DFT results

Ti3GeC2 (P63/mmc) | PBEsol | c33 348 GPa | c44 144 GPa | c66 140 GPa
NaCl | PBE | zone-center TO phonon frequency 151 cm^-1 [measured: zone-centre TO phonon 164 cm⁻¹ (300 K, reststrahlen frequency)]
LiMnPO4 (Pnma) | PBE | ε(0) 11.8
HoVO4 (I41/amd) | BEEF-vdW | aggregate shear modulus 51.3 GPa | effective isotropic Young modulus Y 136 GPa | Poisson coefficient ν in the isotropic approximation 0.320 | c11 227 GPa | c12 42.2 GPa | c13 80.2 GPa [measured: C11 246.4 GPa]
LaRh (Cmcm) | LDA | unit-cell edge length a 3.898 angstrom | lattice constant b 11.103 angstrom | lattice constant c 4.059 angstrom
orthorhombic K₄Nb₂S₁₁ (Pca2₁) | MS2 | unit-cell edge length a 13.335 angstrom | lattice constant b 7.489 angstrom | lattice constant c 18.149 angstrom [measured: a = 13.107, b = 7.471, c = 17.966 Å (293 K, diffraction, on the paper's own axes)]
triclinic Ti₄O₇ (P1̄) | MS2 | V/N 10.6 Å³/atom [measured: volume 10.57 Å³/atom (diffraction)]
trigonal Mn₂ZnAs₂ (P3̄m1), on the r2SCAN structure | LC-ωPBE | calculated electronic band gap 5.13 eV
full-Heusler Ni₂NbSn | r²SCANh | V/N 14.4 Å³/atom [measured: volume 14.58 Å³/atom (diffraction)]
scacchite (MnCl₂) | SCAN | m_spin(Mn) 4.44 μ_B
graphite (C) (P63/mmc) | B3LYP (remark: it relaxed far from the starting structure) | unit-cell edge length a 2.456 angstrom | lattice constant c 12.275 angstrom [measured: a = 2.461, c = 6.708 Å (graphite)]
Al2W3O12 (Pbcn) | PBE0 (remark: the highest polar mode's) | zone-center TO phonon frequency 1075 cm^-1
BaMnO3 (P63mc), on the r2SCAN+U structure | r²SCAN+U with independent particles and G0W0's gap, where absorption reaches 1 per μm (remark: by direct transitions alone, 0.59 eV above the indirect gap) | calculated optical band gap 4.52 eV
C-type Y₂O₃ | B3LYP | ΔEf -3.95 eV/atom [measured: formation enthalpy -1908.5 kJ/mol, or -3.9561 eV/atom]
orthorhombic TmAu₃ (Pmmn) | LDA | unit-cell edge length a 4.886 angstrom | lattice constant b 5.869 angstrom | lattice constant c 5.027 angstrom [measured: a = 5.068, b = 6.03, c = 4.93 Å (diffraction, on the paper's own axes)]
alpha-Ti₃SiC₂ | SCAN | aggregate shear modulus 150 GPa | effective isotropic Young modulus Y 359 GPa | Poisson coefficient ν in the isotropic approximation 0.196 | c11 390 GPa | c12 91.5 GPa | c13 107 GPa [measured: shear modulus 138 GPa (speed of sound), Young's modulus 320 GPa, Poisson's ratio 0.2 (polycrystal)]
Tl2Hg3Te4 (C2/c) | r²SCANh | calculated min. direct gap 1.65 eV [measured: optical gap 0.9 eV (at an unstated temperature)]
211 MAX phase Ti₂AlC | r²SCAN+D3 (remark: the same as without the splitting, since it is a metal in r²SCAN+D3) | maximum Gamma-point phonon wavenumber with the LO-TO correction 661 cm^-1
Rb3Ta2AsS11 (Cc) | PBE | ΔEf -0.85 eV/atom
Fe2B2O5 (P-1) | PBE0 (remark: in its own antiferromagnetic order) | net magnetization 0.00 μB per atom
hcp Ti | AM05 | compression modulus 118 GPa [measured: bulk modulus 105 GPa (polycrystal, 298 K)]
Ba3Sr2Ti5O15 (C2/m) | r2SCAN | electronic part of the relative permittivity (εel) 5.89
rock-salt KF | r²SCAN+D3 | ε(0) 5.2 [measured: static permittivity 5.46 (tabulated)]
pyrochlore AgSbO₃ | BEEF-vdW | unit-cell edge length a 10.484 angstrom [measured: a = 10.32 Å (pyrochlore type, X-ray powder diffraction)]
rhombohedral Na₂SrGeS₄ (R3c), on the r2SCAN structure | r²SCANh | calculated min. direct gap 3.82 eV [measured: band gap 3.8 eV (powder, optical absorption edge)]
zircon (ZrSiO₄) | vdW-DF2 | unit-cell edge length a 6.735 angstrom | lattice constant c 6.123 angstrom [measured: a = 6.616 Å (zircon, X-ray diffraction)]
B2 RuAl (Pm3̄m) | revTPSS | aggregate shear modulus 117 GPa | effective isotropic Young modulus Y 298 GPa | Poisson coefficient ν in the isotropic approximation 0.276 | c11 343 GPa | c12 161 GPa | c13 161 GPa [measured: shear modulus 106 GPa (polycrystal, experimental column of Table 8), Young's modulus 267 GPa, Poisson's ratio 0.28 (polycrystal, experimental column of Table 8)]
spinel HgCr₂S₄ | BLYP (remark: the same as without the splitting, since it is a metal in BLYP) | maximum Gamma-point phonon wavenumber with the LO-TO correction 342 cm^-1
L12 LuPd₃ | r²SCAN+rVV10 | unit-cell edge length a 4.029 angstrom [measured: a = 4.036 Å (diffraction)]
rhombohedral Bi₂Te₃ | HSE06+D3 (remark: without LO-TO splitting) | highest-frequency Γ mode without LO–TO splitting 154 cm^-1 [measured: highest zone-centre phonon 132.1 cm⁻¹ (Raman)]
CdCl2-type CoCl₂ | BLYP (remark: it relaxed far from the starting structure) | V/N 37.7 Å³/atom [measured: volume 21.09 Å³/atom (diffraction)]
zircon GdVO₄ | r²SCANh | ΔEf -3.26 eV/atom